First-principles data

compound & space group & system & measured & method & remark & V/N [A^3/atom] \\
\hline
Pb$_2$TaSnO$_6$ & P4/mmm & - & - & SevenNet-0 (machine-learned potential) & - & 14.0 \\
Sn$_2$GeSi$_3$N$_8$ & Pm & (001) biaxial strain, ε = -1% & - & MACE-MPA-0 (machine-learned potential) & - & 12.6 \\
TiTaSi$_4$ & C2/m & (001) biaxial strain, ε = +1% & - & DFT-PBEsol & - & 14.5 \\
Bi$_2$MnAlO$_6$ & P4/mmm & at 8 GPa & - & DFT-PBE & - & 10.9 \\
Ru$_3$O$_4$ & Fd$\bar{3}$m & - & - & PET-OMat-S (machine-learned potential) & - & 11.5 \\
BaPtCd & P-6m2 & - & - & TPSS & - & 28.8 \\
TaNbW2Mo2 & Amm2 & +2% uniaxial strain along [010] & - & PET-OMAD-S (machine-learned potential) & - & 16.2 \\
h-TiAl$_2$ & - & - & volume 16.09 Å³/atom (diffraction) & DFT-r2SCAN & - & 15.7 \\
GaAlN$_2$ & P3m1 & - & - & DFT-PBE & - & 11.2 \\
TaWS$_2$Se$_2$ & P3m1 & (0001) biaxial strain, ε = +0.5% & - & PBE+D3(BJ) & - & 19.5 \\
InGa$_3$Se$_2$S$_2$ & P3m1 & (10$\bar{1}$0) biaxial strain, ε = +1.2% & - & PBE+D3(BJ) & - & 24.6 \\
ZrTaWSi$_6$ & P2 & - & - & PET-OMAD-S (machine-learned potential) & - & 14.5 \\
GeZrO3 & Amm2 & - & - & SevenNet-l3i5 (machine-learned potential) & - & 14.9 \\
HfZr$_4$Se$_{10}$ & R$\bar{3}$m & - & - & DFT-PBE & - & 23.7 \\
Ga$_4$PAs$_2$Sb & R3m & (0001) biaxial strain, ε = +2% & - & DFT-PBEsol & - & 24.2 \\
Mg$_3$ZnO$_4$ & Cmmm & (001) biaxial strain, ε = +1.2% & - & MACE-MPA-0 (machine-learned potential) & - & 9.9 \\
Hg$_2$AsCl & P3m1 & - & - & DFT-PBEsol & - & 29.8 \\
WReO$_6$ & P4/mmm & initial space group P4/mmm & - & PET-OMat-S (machine-learned potential) & - & 14.0 \\
Sc$_4$YN$_5$ & I4/mmm & [001] axis strained uniaxially by -1% & - & DFT-PBEsol & - & 11.8 \\
W$_3$MoCrN$_5$ & P3m1 & - & - & DFT-PBEsol & - & 9.7 \\
SnSi$_2$CGe$_2$ & P3m1 & - & - & DFT-r2SCAN & - & 19.6 \\
Hg6SSe5 & R3 & - & - & r2SCAN+D3(BJ) & - & 28.5 \\
Ga$_4$Al$_2$N$_3$P$_3$ & P3m1 & (0001) biaxial strain, ε = +2% & - & CHGNet 0.3.0 (machine-learned potential) & - & 15.9 \\
Cu$_7$Zn & P2/m & (001) biaxial strain, ε = -0.8% & - & SevenNet-0 (machine-learned potential) & - & 12.0 \\
NiCuAl$_2$ & R3m & - & - & EAM (force field) & doubtful: it relaxed to a cell whose proportions differ from the given one's by over 8% & 14.1 \\
LaAl$_2$Ge$_2$ & P$\bar{3}$m1 & (0001) biaxial strain, ε = -0.75% & unstrained LaAl2Ge2 (P-3m1): volume 22.43 Å³/atom (diffraction) & DFT-PBE & - & 22.8 \\
HfTa$_2$C$_3$ & I4/mmm & [100] axis strained uniaxially by +1.6% & - & DFT-PBE & - & 11.7 \\
La$_2$BiScO$_6$ & P4/mmm & - & - & DFT-PBEsol & - & 14.9 \\
Zr$_2$I$_3$Br$_3$ & Pm & - & - & PET-OMat-S+D3(BJ) (machine-learned potential) & - & 33.6 \\
Ta$_2$NbC$_3$ & Immm & - & - & DFT-PBEsol & - & 11.0 \\
GeSiBi$_2$Cl$_2$ & Pmm2 & - & - & PBE+D3(BJ) & - & 30.2 \\
InGaN$_2$ & P3m1 & - & - & PET-OMAD-S (machine-learned potential) & - & 13.4 \\